Crystal  Symmetry  measured  Functional  Mean atomic volume [Å³/atom]
HfSe4Ta  P2/m, monoclinic  -  r2SCAN+D3(BJ)-ATM  24
B1 silver bromide  -  volume = 24.07 Å³/atom (diffraction)  PBEsol  23
CdI2-type tin diselenide  -  volume = 25.74 Å³/atom (diffraction)  SevenNet-l3i5+D3(BJ) (machine-learned potential)  26
ordered LiTa0.5Nb0.5O3  R3, rhombohedral  -  PBEsol  11
ordered Ta0.5Nb0.5As0.5P0.5  Imm2, orthorhombic  -  PBE  17
ilmenite CdSnO3  R-3  -  PBEsol  13
Ga2InP3  Cmc21, orthorhombic  -  r2SCAN  22
Pb3S4Sn  Pm-3m, cubic  -  PBEsol  25
ordered In0.75Ga0.25Te  Cmcm, orthorhombic  -  PET-MAD-S 1.6 (machine-learned potential)  33
Ge2Ni3PdSi2  Pm, monoclinic  -  PET-OMat-S (machine-learned potential)  14
MgMn3Ni8Sn4  Pm-3m, cubic  -  PBE  14
B4Co5Lu2Ru  Cmmm, orthorhombic  -  MACE-MPA-0 (machine-learned potential)  11
wurtzite cadmium telluride  -  CdTe (F-43m): volume = 34.01 Å³/atom (diffraction)  bond-order (force field)  34
AlCd2Pd  Pm, monoclinic  -  MACE-MPA-0 (machine-learned potential)  19
ordered In0.5Ga0.5Se0.5Te0.5  R3m, rhombohedral  -  PBE+D3(BJ)  30
MnIrGe2  P6/mmm  -  PBEsol  16
A-lanthana  -  La2O3 (Ia-3): volume = 18.62 Å³/atom (diffraction)  PBE  17
TaTiRu2  P4/mmm  -  PBE  15
WC-type niobium nitride  -  volume = 10.44 Å³/atom (diffraction)  PBEsol  11
Hf2S6Zr  C2/m, monoclinic  -  PBE+D3(BJ)  22
low cristobalite (silica)  -  volume = 14.36 Å³/atom (301 K, diffraction)  Tersoff (force field)  15
tetragonal LaC2  I4/mmm  volume = 16.95 Å³/atom (diffraction)  PET-OMAD-S (machine-learned potential)  17
2H-tungsten disulfide  P63/mmc, hexagonal  volume = 17.68 Å³/atom (diffraction)  rev-vdW-DF2  18
anti-Ruddlesden-Popper Sr4Sb2O  I4/mmm  -  PBEsol  30